Simulation summary

Compound; Space group; Case; Functional; Remark; Result; measured
stannite Cu2HgSnSe4; No. 121; indium-for-tin substitution (InSn), 1 out of 5; HSE06; -; "calculated maximum gap around the Fermi energy 0.330 eV; calculated E_LUMO − E_HOMO 0.000 eV"; undoped Cu2HgSnSe4 (stannite, I-42m): band gap = 0.17 eV (300 K, direct)
ilmenite-type ZnGeO3; No. 148; niobium-for-germanium substitution (NbGe), dopant: Nb, 25%; WC; -; "calculated maximum gap around the Fermi energy 2.142 eV; calculated E_LUMO − E_HOMO 0.000 eV"; -
triclinic Bi4V2O11; No. 2; arsenic-for-bismuth substitution (As_{Bi}) (site 2 of 2), 1 out of 8; DD-RSH-CAM; -; "calculated maximum gap around the Fermi energy 4.251 eV; calculated E_LUMO − E_HOMO 4.251 eV"; -
monoclinic CdZn2Te3; No. 8; -; HSE06; -; "calculated maximum gap around the Fermi energy 1.893 eV; calculated E_LUMO − E_HOMO 1.893 eV"; -
trigonal Hf3Sn2S3Se7; No. 156; neutral sulfur-on-tin antisite (SSn) (site 2 of 2), 45-atom host supercell; rVV10; -; "calculated maximum gap around the Fermi energy 0.542 eV; calculated E_LUMO − E_HOMO 0.542 eV"; -
chalcopyrite CuAlSe2; No. 122; niobium-for-copper substitution (NbCu), 1 out of 10; HSE06; -; "calculated maximum gap around the Fermi energy 0.825 eV; calculated E_LUMO − E_HOMO 0.465 eV; net spin magnetic moment per cell 4 μ_B; max. atomic spin moment ms 2.264 μ_B"; undoped CuAlSe2 (chalcopyrite, I-42d): band gap = 2.71 eV
orthorhombic Cs2RbOCl; No. 63; -; PBEsol; -; "calculated maximum gap around the Fermi energy 1.259 eV; calculated E_LUMO − E_HOMO 1.259 eV"; -
BaPbHf2O6; Imm2; F substituting for O (site 1 of 3), 1 in 18; HSE06; -; "calculated maximum gap around the Fermi energy 4.429 eV; calculated E_LUMO − E_HOMO 0.000 eV"; -
rhombohedral YScN2; No. 166; -; DD-r2SCANH; -; "calculated maximum gap around the Fermi energy 0.985 eV; calculated E_LUMO − E_HOMO 0.985 eV"; -
Al2B5N7; R3m; C substituting for N (site 4 of 7), 3.57% C; PBEsol; -; "calculated maximum gap around the Fermi energy 2.376 eV; calculated E_LUMO − E_HOMO 0.000 eV"; -
LiInW2O8; C2/c; neutral O vacancy (site 3 of 4), 48-atom cell; HSE06; -; "calculated maximum gap around the Fermi energy 2.711 eV; calculated E_LUMO − E_HOMO 2.711 eV"; -
clinoenstatite-type MgGeO3; -; silver-for-magnesium substitution (AgMg) (site 1 of 2), 1 out of 8; HSE06; doubtful; calculated maximum gap around the Fermi energy 1.823 eV; undoped MgGeO3 (Pbca): optical gap = 5.68 eV (polycrystal, 295 K, diffuse reflectance)
rhombohedral CsReF6; No. 148; chlorine-for-fluorine substitution (ClF), 1 out of 18; HSE06; doubtful; "calculated maximum gap around the Fermi energy 1.775 eV; calculated E_LUMO − E_HOMO 1.775 eV; net spin magnetic moment per cell 2 μ_B; max. atomic spin moment ms 1.724 μ_B"; -
orthorhombic LaGaO3; No. 62; -; r2SCAN0; -; "calculated maximum gap around the Fermi energy 6.860 eV; calculated E_LUMO − E_HOMO 6.860 eV"; band gap = 4.4 eV
triclinic BaSr2CrF8; No. 2; -; r2SCAN+rVV10; -; "calculated maximum gap around the Fermi energy 2.631 eV; calculated E_LUMO − E_HOMO 2.631 eV"; -
orthorhombic Y2MnS4; No. 36; -; LC-ωPBE; not the ground state; "calculated maximum gap around the Fermi energy 6.254 eV; calculated E_LUMO − E_HOMO 6.254 eV; max. atomic spin moment ms 4.566 μ_B"; -